Experimentally, AuGa2 (Fm-3m) at ambient pressure has a volume of 18.57 Å³/atom (diffraction). At the r²SCAN level, AuGa2 [Fm-3m] (at 2.5 GPa) shows a volume of 18.4 Å³ per atom. In experiments on unstrained Mg3Sb2 (P-3m1), the volume is 26.18 Å³/atom (diffraction). According to GGA-PBEsol, anti-La2O3-type Mg3Sb2 (uniaxially strained by +2% along [11-20]) has a volume of 26.0 Å³ per atom. When unstrained LaC2 (I4/mmm) is measured, the volume is 16.95 Å³/atom (diffraction). According to PET-OMat-S (machine-learned potential), tetragonal lanthanum carbide [I4/mmm] ((001) plane strained biaxially by -1.2%) has a volume of 16.7 Å³ per atom. In the lab, unstrained Ir (Fm-3m) shows a volume of 14.15 Å³/atom (diffraction). At the GGA-PBEsol level, face-centered cubic iridium ((001) plane strained biaxially by -1.5%) shows a volume of 13.8 Å³ per atom.